tetragonal Ti$_2$Al in No. 139 by HISS+SOC -> cell volume per atom 16 Å³ per atom
hexagonal Zr$_3$CoNi$_2$Si$_3$ in No. 189 by HSE06 -> computed band gap 0.0 eV
rhombohedral In$_2$O$_3$, ε$_{biax}$ = -0.75% in the (11$\bar{2}$0) plane by r2SCAN -> unit cell dimension a 5.486 Å, lattice constant c 14.45 Å, density 7.290 g/cm³, average nearest-neighbor distance 2.122 Å, shortest center-to-vertex distance in the In coordination polyhedron 2.121 Å, d$_{max}$ from In to its first coordination shell 2.260 Å [experiment: unstrained In2O3 (R-3c): a = 5.487, c = 14.51 Å (diffraction); unstrained In2O3 (α, corundum, R-3c): density 7.3115 g/cm³]
monoclinic Na$_2$ZnSiSe$_2$S$_2$ in No. 5 by r2SCAN -> ε$_s$ 10
scheelite LuNbO4 in I41/a by SevenNet-l3i5 (machine-learned potential) (remark: doubtful: the cell is unstable against strain in DFT) -> elastic constant C$_{11}$ 268.1 GPa, elastic constant C$_{12}$ 117.6 GPa, elastic constant C$_{13}$ 76.62 GPa, elastic constant C$_{33}$ 220.6 GPa, elastic constant C$_{44}$ 34.19 GPa
KNa2P in Pmmn, +1.5% biaxial strain in the (001) plane by LDA -> cell volume per atom 26 Å³ per atom
trigonal TaMoN$_2$ in No. 150 by r2SCAN -> cell volume per atom 11 Å³ per atom
Mo2GaC in C2/m by PET-OMat-S (machine-learned potential) -> cell volume per atom 14 Å³ per atom
ScWN3 in Ama2, on the lattice of YWN3 by PBEsol (remark: doubtful) -> mean clamped-ion dielectric constant 8.183, direction-averaged n(0) 2.861
RuSn2 in I4/mcm by r2SCAN -> D(E) averaged from about 0.2 eV below to about 0.2 eV above E$_F$ 0.577 states/eV per atom, isotropically averaged Drude plasma energy 5.526 eV, ab-plane unscreened plasma frequency 5.898 eV, ħω_p,c 4.692 eV, direction-averaged ρλ 10.97 10⁻¹⁶ Ω m², ρλ figure of merit for basal-plane transport 10.00 10⁻¹⁶ Ω m²
monoclinic BaC$_2$ in No. 12, using the CaC$_2$ cell parameters by PBEsol (remark: doubtful) -> direction-averaged n(0) 2.527
monoclinic Ta$_2$Nb$_3$WC$_4$ in No. 6 by r2SCAN -> D(E) averaged from about 0.4 eV below to about 0.4 eV above E$_F$ 0.426 states/eV per atom, arithmetic mean of the Voigt and Reuss shear moduli 142.7 GPa, Young's modulus E in the Hill approximation 365.9 GPa, maximum zone-centre vibrational frequency of the computational cell 654.5 1/cm, enthalpy of mixing ΔH$_{mix}$ from the R$\bar{3}$m end members TaNb$_2$C$_2$ and TaW$_2$C$_2$ -0.875 meV/atom, Voigt-Reuss-Hill Poisson ratio ν$_{VRH}$ 0.283